First-principles data

Compound, Symmetry, Case, expt., Method, Remark, Result
Ti3CN2, "P-3m1, no. 164", "neutral vacancy on the Ti sublattice (next to 6 N), supercell size: 24 atoms, reference: pure elements", -, r2SCAN+D3(BJ), -, E_f 4.39 eV
GeSiO4, "I4_1md, no. 109", "substitutional In on the Ge site, 1 in every 6 substituted", -, PBE, doubtful: it includes the strain energy of another functional's geometry, substitution energy E_sub 2.86 eV
MgCd3ZnTe5, "R3m, no. 160", -, -, PBEsol+D3(BJ), -, me* 0.09 m_e
YHfFe4, F-43m, "neutral Y vacancy, 24-atom cell", -, PBEsol, -, mean outward relaxation of the nearest neighbours around the defect -0.082 Å; maximum atomic displacement in the host lattice 0.328 Å
spinel CoRh2O4, -, -, -, PBEsol, -, V/N 10.7 Å^3/atom
InGa2AlO6, Cm, "neutral O vacancy (next to 2 Ga and 1 In), 30-atom cell", -, PBE0@PBE, -, calculated largest energy gap near the Fermi level 3.582 eV; calculated E_LUMO − E_HOMO 3.582 eV
(010) ferroelectric orthorhombic HfO2 surface, -, thickness t = 5.0 Å, -, r2SCAN, -, γ_surf 1.95 J/m^2
Si3C2Ge, "P2_1, no. 4", "neutral antisite Ge on the Si sublattice (site 2 of 3), supercell size: 24 atoms, reference: pure elements", -, PET-OMat-S (machine-learned potential), -, E_f 0.73 eV
(100) Li2AgCd surface, "F-43m, no. 216", thickness t = 4.6 Å, -, rev-vdW-DF2, -, workfunction 3.63 eV
MgCdAl3InS8, R3m, -, -, PBE, -, me* 0.40 m_e
(110) TaWMo2 surface, "Fm-3m, no. 225", thickness t = 4.5 Å, -, PW91, -, N(E) within ~0.2 eV of EF 0.971 states/eV per atom
(010) Zn2SO surface, "Cm, no. 8", thickness t = 15.6 Å, -, PBE, -, ionisation energy 6.10 eV
ZrOS, P213, "(001) surface, 11.5 Å film", -, MACE-MPA-0 (machine-learned potential), -, γ_surf 1.38 J/m^2
Cd3ZnS2Se2, "Pm, no. 6", "substitutional In on the Cd site (site 3 of 3), 1 in every 12 substituted", -, PBE, -, calculated largest energy gap near the Fermi level 0.562 eV; calculated E_LUMO − E_HOMO 0.000 eV
Cd5SSe2Te2, "R3m, no. 160", -, -, PET-OMAD-S+D3(BJ) (machine-learned potential), -, bulk modulus 52 GPa
TiO2, "P3_121, no. 152", "substitutional P on the O site, 1 in every 18 substituted", -, PBEsol, -, net spin magnetisation per cell 1 μ_B; maximum local spin moment 0.334 μ_B
(11-20) 2H-Ag surface, -, thickness t = 8.8 Å, Ag (Fm-3m): mean surface energy 1.14 J/m² (crystal-vapour), rev-vdW-DF2, doubtful: it includes the strain energy of another functional's geometry, γ_surf 1.12 J/m^2
Hf3WC4, P4/mmm, -, -, PBEsol, -, N(E) within ~0.4 eV of EF 0.323 states/eV per atom
Cr3Ga, "Pm-3n, no. 223", "substitutional Hg on the Ga site, 25% Hg substitution", -, PBE, -, N(E) within ~0.4 eV of EF 0.758 states/eV per atom
(001) CaC2 surface, "Cmcm, no. 63", thickness t = 11.9 Å, -, PBEsol, -, workfunction 2.52 eV
(100) Co2NiSi6 surface, "I4/mmm, no. 139", thickness t = 5.6 Å, -, LDA, "doubtful: the cells may differ in a second way, such as a distortion that only some of them made, so their differences needn't come from the stated change", N(E) within ~0.2 eV of EF 0.434 states/eV per atom
(100) monoclinic InGaO3 surface, -, thickness t = 12.7 Å, -, LDA, -, ionisation energy 7.07 eV
Mg3Zn2O5, "I4/mmm, no. 139", "substitutional Bi on the Mg site (site 1 of 2), 1 in every 15 substituted", -, PET-OMAD-S+D3(BJ) (machine-learned potential), -, substitution energy E_sub 6.63 eV
(010) Pb6SeS5 surface, "C2/m, no. 12", thickness t = 12.8 Å, -, PET-OMat-S (machine-learned potential), -, γ_surf 0.29 J/m^2
In2GaSb3, "P3m1, no. 156", "neutral vacancy on the Sb sublattice (next to 4 In), calculated in a cell of 24 atoms", -, PBEsol, doubtful, N(E) within ~0.4 eV of EF 0.190 states/eV per atom
(0001) corundum-type Ga2O3 surface, -, thickness t = 4.5 Å, Ga2O3 (C2/m): electron affinity 4 eV, PBEsol, -, electron affinity 3.73 eV
Pd2Ni3, "I4/mmm, no. 139", -, -, SevenNet-l3i5 (machine-learned potential), doubtful: it relaxed to a cell whose proportions differ from the given one's by over 8%, formation enthalpy 0.07 eV per atom
ZrGeO4, P21/c, -, -, MACE-MPA-0 (machine-learned potential), -, formation enthalpy -2.54 eV per atom
InAg2Sb, "Pmm2, no. 25", -, -, LDA, -, V/N 20.4 Å^3/atom
wurtzite GaN, P63mc, "(10-10) surface, 11.2 Å film", "electron affinity 4.06 eV ((10-10) face, scanning tunnelling spectroscopy in vacuum)", LDA, -, electron affinity 4.59 eV
rock-salt PbTe, Fm-3m, -, band gap 0.29 eV (bulk), vdW-DF-cx, -, calculated bandgap energy 0.68 eV
L12 Pt3In, "Pm-3m, no. 221", -, -, LAK, -, N(E) within ~0.4 eV of EF 0.618 states/eV per atom